Calculated properties

We ran PBEsol on delafossite CuInO2 and found that its elastic constant C33 is 336.5 GPa and its elastic constant C44 is 17.67 GPa. When ordered In0.25Ga0.75P0.75As0.25 (P3m1, No. 156) is calculated with r2SCAN, the elastic constant C33 is 175.2 GPa, the elastic constant C44 is 37.68 GPa, the Poisson's ratio (Hill average) is 0.256, the Vickers hardness (empirical estimate) is 6.951 GPa, the longitudinal speed of sound in a polycrystal is 5.545 km/s and the transverse speed of sound in a polycrystal is 3.176 km/s. When lithium germanide (Li9Ge4) (P63/mmc, No. 194) is calculated with PBE, the elastic constant C33 is 110.7 GPa and the elastic constant C44 is 19.35 GPa. We ran PBEsol on MgPb intermetallic (R-3m, No. 166) (same cell size and shape as InPb) and found that its elastic constant C33 is 30.24 GPa, its elastic constant C44 is 4.03 GPa, its Poisson's ratio (Hill average) is 0.356, its longitudinal speed of sound in a polycrystal is 2.325 km/s, its transverse speed of sound in a polycrystal is 1.099 km/s and its elastic Debye temperature is 120.4 K. When GaBN2 (P-6m2, No. 187) is calculated with LDA, the elastic constant C33 is 24.59 GPa, the elastic constant C44 is 1.01 GPa and the Poisson's ratio (Hill average) is 0.390. When barium strontium zirconium oxide (Ba2SrZr3O9) (P4/mmm, No. 123) is calculated with PBE, the elastic constant C33 is 297.1 GPa and the elastic constant C44 is 78.20 GPa. When ordered Cd0.25Zn0.75S (P3m1, No. 156) is calculated with PBEsol, the elastic constant C33 is 140.5 GPa, the elastic constant C44 is 23.28 GPa, the Poisson's ratio (Hill average) is 0.329, the longitudinal speed of sound in a polycrystal is 4.990 km/s, the transverse speed of sound in a polycrystal is 2.520 km/s and the elastic Debye temperature is 307.3 K. When CuAu-ordered InAlAs2 (P-4m2) is calculated with PBEsol, the elastic constant C33 is 90.21 GPa, the elastic constant C44 is 42.12 GPa, the Poisson's ratio (Hill average) is 0.284, the Vickers hardness (empirical estimate) is 4.867 GPa, the longitudinal speed of sound in a polycrystal is 4.731 km/s and the transverse speed of sound in a polycrystal is 2.600 km/s. When tetragonal LaOCl (P4/nmm, No. 129) is calculated with r2SCAN, the elastic constant C33 is 92.85 GPa, the elastic constant C44 is 32.88 GPa, the Poisson's ratio (Hill average) is 0.289, the longitudinal speed of sound in a polycrystal is 4.850 km/s, the transverse speed of sound in a polycrystal is 2.640 km/s and the elastic Debye temperature is 325.0 K. We ran PBE on GaAlAsSb (R3m) and found that its elastic constant C33 is 112.3 GPa, its elastic constant C44 is 29.50 GPa, its Poisson's ratio (Hill average) is 0.243, its Vickers hardness (empirical estimate) is 5.107 GPa, its longitudinal speed of sound in a polycrystal is 4.675 km/s and its transverse speed of sound in a polycrystal is 2.724 km/s. We ran PBEsol on BaPd5 intermetallic (P6/mmm, No. 191) and found that its elastic constant C33 is 227.3 GPa, its elastic constant C44 is 59.71 GPa, its Poisson's ratio (Hill average) is 0.322, its longitudinal speed of sound in a polycrystal is 4.360 km/s, its transverse speed of sound in a polycrystal is 2.235 km/s and its elastic Debye temperature is 280.8 K. We ran RPBE on ordered Cd0.5Hg0.5S (P-4m2, No. 115) and found that its elastic constant C33 is 57.94 GPa, its elastic constant C44 is 23.20 GPa, its Poisson's ratio (Hill average) is 0.351, its longitudinal speed of sound in a polycrystal is 3.473 km/s, its transverse speed of sound in a polycrystal is 1.663 km/s and its elastic Debye temperature is 184.0 K. We ran GFN1-xTB (tight binding) on PbSi4Ge5 (I-4m2, No. 119) and found that its elastic constant C33 is 100.7 GPa, its elastic constant C44 is 36.16 GPa, its Poisson's ratio (Hill average) is 0.305, its longitudinal speed of sound in a polycrystal is 4.905 km/s, its transverse speed of sound in a polycrystal is 2.599 km/s and its elastic Debye temperature is 296.8 K. When Y2GaAlN4 (P3m1) is calculated with PBE, the elastic constant C33 is 188.6 GPa and the elastic constant C44 is 32.19 GPa. We ran r2SCAN+D3(BJ) on HS (P41212, No. 92) and found that its elastic constant C33 is 17.14 GPa and its elastic constant C44 is 8.58 GPa. We ran PBE+D3(BJ) on ordered In0.5Ga0.5P0.5As0.5 (R3m, No. 160) and found that its elastic constant C33 is 133.2 GPa and its elastic constant C44 is 31.39 GPa. We ran LDA on AsI3 (P-31m, No. 162) and found that its elastic constant C33 is 20.16 GPa, its elastic constant C44 is 2.01 GPa, its Poisson's ratio (Hill average) is 0.297, its longitudinal speed of sound in a polycrystal is 2.058 km/s, its transverse speed of sound in a polycrystal is 1.106 km/s and its elastic Debye temperature is 111.8 K. When tetragonal YOCl is calculated with PBEsol, the elastic constant C33 is 94.87 GPa, the elastic constant C44 is 30.10 GPa, the Poisson's ratio (Hill average) is 0.304, the longitudinal speed of sound in a polycrystal is 5.409 km/s, the transverse speed of sound in a polycrystal is 2.869 km/s and the elastic Debye temperature is 376.1 K. We ran PBE+D3(BJ) on HfTaS3Se (P3m1, No. 156) and found that its elastic constant C33 is 53.74 GPa and its elastic constant C44 is 17.03 GPa. Measurements on ZnS (P63mc) find a C33 of 140 GPa (single crystal, ultrasonic) and a C44 of 28.6 GPa. We ran PBEsol+D3 on wurtzite ZnS (P63mc, No. 186) and found that its elastic constant C33 is 171.0 GPa and its elastic constant C44 is 26.40 GPa. We ran PBEsol+D3(BJ) on gallium aluminum antimonide (Ga2AlSb3) (P3m1, No. 156) and found that its elastic constant C33 is 111.7 GPa and its elastic constant C44 is 27.98 GPa. We ran PBE on ordered InGa0.5Al0.5O3 (R3, No. 146) and found that its elastic constant C33 is 276.3 GPa, its elastic constant C44 is 67.56 GPa and its hole mass (harmonic mean over directions) is 1.925 m_e. Measurements on InAs (F-43m) find a Poisson's ratio of 0.3, a Knoop hardness of 380 kgf/mm² (25 g load, orientation-dependent), a longitudinal speed of sound of 4.28 km/s and a transverse speed of sound of 2.35 km/s. We ran r2SCAN+D3(BJ) on wurtzite InAs and found that its elastic constant C33 is 118.2 GPa, its elastic constant C44 is 23.29 GPa, its Poisson's ratio (Hill average) is 0.293, its Vickers hardness (empirical estimate) is 4.314 GPa, its longitudinal speed of sound in a polycrystal is 4.169 km/s and its transverse speed of sound in a polycrystal is 2.256 km/s. We ran r2SCAN on YIn2N3 (P-3m1) (on the lattice of YSc2N3) and found that its elastic constant C33 is 404.5 GPa, its elastic constant C44 is 104.5 GPa, its Poisson's ratio (Hill average) is 0.281, its longitudinal speed of sound in a polycrystal is 7.018 km/s, its transverse speed of sound in a polycrystal is 3.874 km/s and its elastic Debye temperature is 554.4 K.